Co₂Pd (space group P-3m1) by r2SCAN -> total magnetic moment per atom 1.36 μB/atom
VWO₄ (space group Cmmm) by PBEsol (remark: not the ground state) -> E_form -2.24 eV atom⁻¹
CdCl₂, two-dimensional structure by PBE+D3(BJ) -> calculated lowest direct band-gap energy E_dir 3.947 eV
MgAg₂SnS₄ (space group I-4) by PET-OMAD-S (machine-learned potential) -> Voigt–Reuss–Hill shear modulus 16.39 GPa, VRH-averaged elastic modulus E 44.87 GPa, C11 69.78 GPa, C12 51.93 GPa, C13 50.27 GPa, C33 70.12 GPa
SnCu₃O₄ (space group P2/m), at p = 1.5 GPa by r2SCAN -> total magnetic moment per atom 0.12 μB/atom
PtSi (space group Pnma), lattice parameters set to TiSi values by LDA -> avg. NN distance rNN 2.409 Å, mean distance between the platinum site and the 7 closest atoms 2.551 Å
Ti₃CN (space group R-3) by PET-OMat-S (machine-learned potential) -> K0 193 GPa
TaW (space group Imma) by r2SCAN -> K0 251 GPa
Ag₂PdO₂ (space group Immm) by PW91 -> cell volume per atom 14.2 Å³ per atom; vs measured: volume = 13.56 Å³/atom (diffraction)
WC-type MoP by PET-MAD-S 1.6 (machine-learned potential) -> E_form -0.69 eV atom⁻¹
TaW₃S₈ (space group Pmm2) by optB88-vdW -> mean density of states in a window of roughly ±0.4 eV centred on EF 0.213 states/eV per atom
ordered Sn₀.₀₆₂₅Si₀.₄₃₇₅Ge₀.₅ (space group P-4m2), sheared by +3% between the [001] and [100] axes by GFN1-xTB (tight binding) -> calculated lowest direct band-gap energy E_dir 0.267 eV
Sr₂TiNbO₆ (space group P4/mmm), -2.4% biaxial strain parallel to (110), zero out-of-plane strain by PBEsol -> mean density of states in a window of roughly ±0.2 eV centred on EF 0.177 states/eV per atom, strain energy 21.40 meV per atom, half-trace of the in-plane stress tensor (compression negative) -11.79 GPa
Ti2SiGe (space group P2/m) by r2SCAN (remark: doubtful: it includes the strain energy of another functional's geometry) -> E_form -0.48 eV atom⁻¹
GeSiN₂O (space group P2₁) by GW (G0W0@PBEsol) -> calculated band gap Eg 5.71 eV
CaF2-type CoSi₂ by r2SCAN -> mean density of states in a window of roughly ±0.2 eV centred on EF 0.330 states/eV per atom, ⟨vF⟩ 7.806 10⁵ m/s